Ruddlesden–Popper Na2Gd2Ti3O10: calculated and measured properties

Lattice constant c. Measurements give 28.278 Å (powder XRD). Calculations give 28.67 Å with PBE+U.

Lattice constant a. Measurements give 3.787 Å (powder XRD). Calculations give 3.831 Å with PBE+U.